{"compound": "Ni3O4", "space_group": "Cmmm", "method": "GAM", "remark": "not the ground state; doubtful", "volume [Å³ per atom]": 10}
{"compound": "beta-cristobalite SiO2", "space_group": "I-42d", "method": "r2SCANh", "volume [Å³ per atom]": 15, "experimental value": "SiO2 (P3221): volume = 12.55 Å³/atom (diffraction)"}
{"compound": "Bi2N", "space_group": "R-3m", "method": "MVS", "density of states within about 0.2 eV of the Fermi level [states/eV per atom]": 0.498}
{"compound": "Ti3Os", "space_group": "Immm", "method": "DFT (LDA)", "density of states within about 0.2 eV of the Fermi level [states/eV per atom]": 1.075, "mean Fermi velocity [10⁵ m/s]": 2.918}
{"compound": "Nb4GaSiN2", "space_group": "P-6m2", "method": "PET-OMat-S (machine-learned potential)", "elastic constant C44 [GPa]": 130.8, "Poisson's ratio (Hill average)": 0.344, "longitudinal speed of sound in a polycrystal [km/s]": 5.915, "transverse speed of sound in a polycrystal [km/s]": 2.887, "elastic Debye temperature [K]": 399.1}
{"compound": "W2Ga", "space_group": "Fmmm", "method": "DFT (r2SCAN)", "remark": "doubtful: the average over energy may be far from the value at the Fermi level itself, and can even change the other way", "density of states within about 0.4 eV of the Fermi level [states/eV per atom]": 0.624}
{"compound": "Al2BN2P", "space_group": "Imm2", "method": "DFT-PBEsol", "remark": "without LO-TO splitting", "highest zone-center phonon [cm⁻¹]": 798}
{"compound": "CuPS3", "space_group": "P4_2/mnm", "system": "P = 6 GPa", "method": "MACE-MPA-0 (machine-learned potential)", "volume [Å³ per atom]": 18}
{"compound": "TiTaCr4", "space_group": "F-43m", "system": "+2% biaxial strain in (110), no Poisson relaxation", "method": "DFT-PBEsol", "remark": "without LO-TO splitting", "highest zone-center phonon [cm⁻¹]": 397}
{"compound": "MgInAlTe4", "space_group": "I-4", "system": "-1% [100] uniaxial strain", "method": "PBE0-1/3", "calculated smallest direct gap [eV]": 3.445}
{"compound": "Hf2MoPt", "space_group": "Fm-3m", "method": "DFT (LDA)", "volume [Å³ per atom]": 17}
{"compound": "Mg2Au3Zn3", "space_group": "Amm2", "method": "DFT (r2SCAN)", "formation energy [eV per atom]": -0.3}
{"compound": "ZrZnAg2", "space_group": "I-4m2", "method": "r2SCAN-L", "density of states within about 0.2 eV of the Fermi level [states/eV per atom]": 0.419, "mean Fermi velocity [10⁵ m/s]": 4.555}
{"compound": "MgHgS2", "space_group": "P-4m2", "method": "DFT-PBEsol", "volume [Å³ per atom]": 24}
{"compound": "RbKTe", "space_group": "P4/nmm", "method": "GW (G0W0 from r2SCAN)", "calculated band gap [eV]": 3.5}
{"compound": "Ge4SnC3", "space_group": "P3m1", "method": "DFT (LDA)", "calculated band gap [eV]": 0.0}
{"compound": "MgCd2Zn3Te6", "space_group": "Cm", "method": "MACE-MPA-0+D3(BJ) (machine-learned potential)", "bulk modulus [GPa]": 45}
{"compound": "Ni2PtFe", "space_group": "P4/mmm", "method": "DFT (r2SCAN)", "volume [Å³ per atom]": 12}
{"compound": "HfIr", "space_group": "Cmmm", "method": "hybrid DFT (HSE06)", "calculated band gap [eV]": 0.0}
{"compound": "TaTi2SiC4", "space_group": "P3m1", "system": "-0.8% [0001] uniaxial strain", "method": "DFT (r2SCAN)", "mean transverse strain [%]": 0.245}
{"compound": "GaAl2B2N5", "space_group": "Imm2", "method": "DFT-PBEsol", "electron effective mass [electron masses]": 0.42}
{"compound": "Ta5Ag", "space_group": "P2/m", "method": "DFT (r2SCAN)", "density of states within about 0.4 eV of the Fermi level [states/eV per atom]": 0.963, "highest zone-centre vibration of the computed cell [cm⁻¹]": 178.0}
{"compound": "CuAsSe", "space_group": "P-3m1", "method": "DFT-PBEsol", "bulk modulus [GPa]": 75}
{"compound": "CaNiPN", "space_group": "P4/nmm", "method": "DFT (LDA)", "formation energy [eV per atom]": -1.3}